elpasolite Rb2NaBiF6: calculated and measured properties

Volume. Calculations give 17.95 Å³/atom with HSEsol, 18.68 Å³/atom with hybrid DFT (HSE06), 17.72 Å³/atom with r²SCAN+rVV10, 19.36 Å³/atom with DFT-PBE and 18.12 Å³/atom with DFT (r2SCAN). Measurements give 18.24 Å³/atom (diffraction).